Simulation summary

* hexagonal YPt2Si [P6_3/mmc, no. 194]: DFT-PBEsol volume 17.7 Å³/atom
* coesite (SiO2), uniaxial strain ε = -2.4% along [001]: PET-MAD-S 1.6+D3(BJ) (machine-learned potential) volume 11.2 Å³/atom; vs lab value: unstrained SiO2 (C2/c): volume = 11.38 Å³/atom (diffraction)
* rhombohedral Pd2NiSn4 [R-3m, no. 166], uniaxial strain ∥ [1-100]: +4.5%, transverse dimensions constant: hybrid DFT (HSE06) computed band gap 0.00 eV
* rhombohedral In2Ga5P7 [R3m, no. 160]: GFN1-xTB (tight binding) volume 23.3 Å³/atom
* tetragonal AgAlTe2 [I-42d, no. 122], biaxially strained by +1.5% in the (100) plane: DFT-PBEsol mean electron effective mass 0.10 m_e
* ZrNi3Ge2Si2 [Pm], +3.6% shear strain between [010] and [100]: hybrid DFT (HSE06) computed band gap 0.00 eV
* orthorhombic Zn3HgSe2Te2 [Amm2, no. 38], using the Cd3HgSe2Te2 cell parameters: DFT (r2SCAN) onset of strong absorption (10 per μm) 1.899 eV, reflectance at 589 nm 32.49 %, refractive index at 589 nm 3.421, extinction coefficient at 589 nm 0.850, refractive index at 193 nm 1.898, extinction coefficient at 193 nm 1.834
* orthorhombic Ba4Ni [Fdd2, no. 43]: DFT (LDA) density of states within about 0.2 eV of the Fermi level 0.785 states/eV per atom
* Sr3Ge2O7 [I4/mmm]: rigid-ion Morse (force field) bulk modulus 152 GPa
* Ag3BiO4 [I-42m]: PET-OMat-S (machine-learned potential) volume 17.9 Å³/atom
* CaMn2O3 [Cmmm]: MACE-MPA-0 (machine-learned potential) lowest optical phonon at the zone centre (negative if imaginary) -111.6 cm⁻¹
* trigonal CrV2MoN4 [P-3m1, no. 164], P-3m1 chemical order, 9% hetero-pairs: SevenNet-l3i5 (machine-learned potential) transverse speed of sound in a polycrystal 4.215 km/s, elastic Debye temperature 673.6 K